PdAuAl4, (101) film, about 14 Å thick ({111} on the underlying cubic axes) by HISS → electron work function 4.39 eV
Pt₂In₃ (space group P-3m1, #164), Ag atom occupying a Pt lattice site, 5.56% Ag substitution by DFT-r2SCAN → density of states within about 0.4 eV of the Fermi energy 0.223 states/eV per atom
FeCo3 (space group P-3m1), (10-10) surface, 8.5 Å film by DFT-HSE06 → magnetization M 2.14 μ_B/atom
YNi₂Sb₂ (space group P4/nmm, #129) by DFT-r2SCAN → volume 19.2 Å^3/atom
CrRh2 (space group P63/mmc) by DFT-PBEsol → density of states within about 0.2 eV of the Fermi energy 0.791 states/eV per atom
Sc₃AlSe₄Te₂ (space group C2, #5) by DFT-PBEsol → B_0 45 GPa
RbVCl6 (space group C2/m), (010) surface, 17.2 Å film by DFT-HSE06 → theoretical band gap 1.97 eV
Ti₄TaRu (space group C2/m, #12) by DFT-HSE06 (remark: doubtful: it includes the strain energy of another functional's geometry) → formation energy from the elements -0.30 eV per atom
BaMgPdAl (space group R3m, #160), (11-20) facet, 11.2 Å thick film by HSE12s (remark: doubtful: it includes the strain energy of another functional's geometry) → E_surf 0.69 J/m2
Y4PtAl3 (space group Pmm2), Ga substituting for Pt, 1 in 4 by optB88-vdW → density of states within about 0.4 eV of the Fermi energy 0.890 states/eV per atom
In9Sn2Bi (space group P4/mmm), neutral Sn-on-In antisite (site 1 of 4), 24-atom cell, from the pure elements by DFT-HSE06 (remark: doubtful: it includes the strain energy of another functional's geometry) → defect formation energy 0.18 eV
ZrRuAl (space group P-62m, #189), (10-10) facet, 21.0 Å thick film by r2SCAN+SOC (remark: doubtful: it includes the strain energy of another functional's geometry) → E_surf 1.88 J/m2
Ba4Mg5Y, (110) film, about 12 Å thick (on the ordered crystal's own axes) by vdW-DF2 → density of states within about 0.2 eV of the Fermi energy 1.133 states/eV per atom
Sc₂W₂C₃ (space group C2/m, #12) by WC (remark: doubtful: it includes the strain energy of another functional's geometry) → formation energy from the elements -0.51 eV per atom
In₄BiSb₃O₈ (space group R-3m, #166) by SevenNet-0 (machine-learned potential) → elastic stiffness coefficient c44 12.62 GPa, ω_max(Γ) of the simulation cell 526.4 cm-1, Hill-averaged Poisson ratio 0.382, v_L (polycrystal) 4.415 km/s, transverse acoustic velocity v_T in polycrystalline form 1.931 km/s, Debye temperature Θ_D from the average sound velocity 253.5 K
SrGa2Te4 (space group Cccm), Ba substituting for Sr, 1 in 4 by revPBE0 → theoretical widest DOS gap near the Fermi level E_F 1.979 eV, theoretical occupied-unoccupied gap 1.979 eV [lab value: undoped SrGa2Te4 (I4/mcm): band gap 0.93 eV (powder, 295 K, diffuse reflectance)]